Y<sub>15</sub>CrAu<sub>16</sub> in Fm-3m by r2SCAN → density 10.36 g/cm³, energy above competing phases 64 meV/atom, cohesive energy 4.61 eV/atom, states at Fermi level 0.59 per eV per atom
GeAs4Te7 in P-3m1 by HSE06 → calculated band gap 0.4 eV
CsSrBr<sub>3</sub> in Pnma by r²SCAN+rVV10 → bulk modulus 19 GPa
calcite-type InBO3 in R-3c by G₀W₀@r²SCAN (with r²SCAN's spin-orbit coupling added) → calculated least direct gap by G0W0 with spin-orbit coupling 6.14 eV, calculated excess of the least direct gap over the band gap by G0W0 with spin-orbit coupling 0.48 eV
Sn<sub>16</sub>O<sub>31</sub>S in Fmm2, (011) slab by r2SCAN → surface energy 1.2 J/m²
Ba<sub>3</sub>Bi<sub>2</sub>Se<sub>6</sub> in C2/m by r²SCAN+rVV10 → magnetic moment 0.0 μB per atom
Rb<sub>2</sub>TiTe<sub>3</sub>O<sub>12</sub> in R-3m by DD-RSH-CAM with spin-orbit coupling → calculated excess of the least direct gap over the band gap by DD-RSH-CAM 0.29 eV
SrCaGe in Pnma by r²SCAN+rVV10 → density 3.68 g/cm³, energy above competing phases -32 meV/atom, cohesive energy 3.48 eV/atom
K2SrZn2O4 in C2/m by r2SCAN → volume 17 Å³ per atom
Ta<sub>2</sub>NbSe<sub>2</sub>S<sub>4</sub> in Cm by r2SCAN → bulk modulus 36 GPa
NiSb<sub>7</sub>As<sub>24</sub>Te<sub>48</sub> in P1 by r²SCAN+rVV10 → shear modulus 14 GPa, Young's modulus 35 GPa
Zn<sub>2</sub>InPN<sub>4</sub> in Pmn2<sub>1</sub> by r²SCAN+rVV10 (remark: no self-trapped carrier was found) → hole self-trapping energy 0.00 eV
Ho<sub>2</sub>Ge<sub>2</sub>O<sub>7</sub> pyrochlore, (110) slab by r2SCAN → surface energy 1.4 J/m²
BaRh2Ge4S6 in Pbca by r2SCAN → magnetic moment 0.0 μB per atom
Zr<sub>3</sub>AlN in Cmcm, (130) slab by r2SCAN → surface energy 1.8 J/m²
bcc Fe, (411) slab by r2SCAN → work function 3.8 eV; vs lab value: Fe (α, Im-3m): work function = 4.5 eV (thermionic)
Ba<sub>2</sub>Lu<sub>2</sub>O<sub>5</sub> in Pbam by r2SCAN → formation energy -3.4 eV per atom
Ti4SiN2 in P63/mmc, (0001) surface by r2SCAN → work function 4.6 eV
Ca2Cu3Ge5 in Ibam, (120) surface by r2SCAN → work function 4.0 eV
Ti2GeSi3 in Pmmn, (112) surface by r2SCAN → surface energy 1.6 J/m²
CsYS<sub>4</sub> in P4/nbm, (001) slab by r²SCAN+rVV10 → ionization energy 1.0 eV
LiNb<sub>8</sub>O<sub>14</sub> in Pmc2<sub>1</sub> by r2SCAN (remark: the magnetic order is undecided) → largest atomic moment 0.07 μB, magnetisation 0.04 T, size of the spin polarisation at Fermi level 79 %
Ta<sub>2</sub>NbS<sub>6</sub> in C2/m by r2SCAN → density 5.68 g/cm³, energy above competing phases 20 meV/atom, cohesive energy 5.64 eV/atom, states at Fermi level 0.34 per eV per atom
SrGe<sub>3</sub> in P6<sub>3</sub>/mmc by r2SCAN → calculated band gap 0.0 eV; vs lab value: SrGe3 (I4/mmm): band gap = 0 eV (a metal, no gap)
Cu<sub>6</sub>SnWS<sub>8</sub> in P-4m2, (101) slab by r2SCAN → surface energy 0.5 J/m²
DyWO<sub>4</sub> in P2/c, (11-1) slab by HSE06, as a correction to r²SCAN+rVV10 (remark: 4f levels left out) → ionisation energy by HSE06 4.66 eV, electron affinity by HSE06 at the most stable face 3.18 eV
Nb2PtTe6 in P-31m by vdW-DF-cx → formation energy -0.2 eV per atom
Zr<sub>3</sub>SbN in Cmcm, (131) slab by r2SCAN → surface energy 1.4 J/m²
AlUGe2 in P4/mmm, No. 123 by r2SCAN → bulk modulus 91 GPa
Rb<sub>2</sub>Pb<sub>2</sub>Te<sub>3</sub> in Pnma by HSE06 → calculated band gap 1.6 eV
Sc<sub>2</sub>Ni<sub>2</sub>Al in P4/mbm by r2SCAN → elongation of the equilibrium shape 1, flatness of the equilibrium shape 1.051, share of the equilibrium shape on its main form of face 30 %, mean surface energy of the equilibrium shape 1.52 J/m², formation energy of a 5 nm particle -0.338 eV per atom, sphericity of the equilibrium shape 0.96
AlCrW2O8 in P2/c by r²SCAN+U → magnetic moment 0.0 μB per atom